Task: estimate the PBE+D3(BJ) result for ordered WSe0.75Te1.25 in Pm, #6 (+1.5% biaxial strain parallel to (001)).
Answer: volume per atom 23.4 Å³ per atom

Q: What does DFT (LDA) give for wurtzite MgTe (-4.5% biaxial strain parallel to (0001))?
A: The volume per atom is 31.3 Å³ per atom.
Experiment gives unstrained MgTe (P63mc) a volume of 32.42 Å³/atom (diffraction).

Task: estimate the DFT-PBEsol result for CaF2-type NiSi2 (remark: without LO-TO splitting).
Answer: highest optical phonon frequency at Γ 330 cm⁻¹

Q: What does DFT-PBE give for TiOF in R-3m?
A: The total magnetic moment per atom is 0.33 μB/atom.